Computed values

Crystal, Space group, Case, Method, Remark, Result, expt.
rhombohedral CdZn3Se3Te, "R3m, #160", -, HISS, -, calculated Eg^dir 2.238 eV, -
MgRh5, P-62m, +2% biaxial strain in the (0001) plane, DFT (r2SCAN), -, average volume per atom 14 Å³ per atom, -
cubic CaAgRhH6, "F-43m, #216", -, DFT (PBEsol), -, reciprocal of the direction-averaged inverse hole effective mass 1.047 m0; isotropic shear modulus μ (Hill approximation) 32.71 GPa; Hill-averaged Young's modulus 83.96 GPa; c11 102.4 GPa; c12 45.78 GPa, -
orthorhombic TiSi3O8, "Cmmm, #65", -, WC, -, calculated Eg^dir 1.672 eV, -
monoclinic SbS2, "C2, #5", using the AsS2 cell parameters, DFT-LDA, doubtful: it relaxed to a cell whose proportions differ from the given one's by over 8%, calculated band gap 0.4 eV, -
rhombohedral MgSnS2, "R-3m, #166", at 2 GPa, DFT (r2SCAN), -, lattice parameter a 3.841 Å; unit-cell parameter c 38.72 Å; density 4.172 g/cm3; average distance from each atom to its closest neighbor 2.708 Å; average of the 6 shortest interatomic distances from the S site 2.746 Å, -
RbK4AuAs2, R-3m, -, DFT (PBEsol), doubtful, static dielectric constant κ 15, -
rhombohedral YMg2SbO6, "R3, #146", -, hybrid DFT (HSE06), -, calculated Eg^dir 5.511 eV, -
monoclinic ordered Sn0.1Ge0.9, "Cm, #8", -, DFT (PBEsol), -, polycrystalline transverse sound velocity 2.830 km s⁻¹; Debye temperature derived from elastic moduli 323.6 K, -
tetragonal In3Ga2Al2N7, "I-4m2, #119", -, DFT (PBEsol), -, average volume per atom 13 Å³ per atom, -
rhombohedral SrBi2HfO6, "R3, #146", -, SevenNet-l3i5 (machine-learned potential), -, formation energy per atom -2.2 eV per atom, -
In2S2Se, Imm2, -, BEEF-vdW, -, lowest zone-center optical phonon frequency (negative if imaginary) 23.17 cm⁻¹, -
wolframite-type InVO4, P2/c, +0.75% biaxial strain in the (100) plane, DFT (r2SCAN), -, average volume per atom 11 Å³ per atom, unstrained InVO4 (Cmcm): volume 13.53 Å³/atom (diffraction)
RbK2ReO4, I-4, -, hybrid DFT (HSE06), -, average volume per atom 20 Å³ per atom, -
hexagonal Mo2Al2C, "P6_3/mmc, #194", -, DFT (PBEsol), -, calculated band gap 0.0 eV, -
tetragonal Hf4PtAg, "P4/mmm, #123", -, hybrid DFT (HSE06), -, lowest zone-center optical phonon frequency (negative if imaginary) 59.72 cm⁻¹, -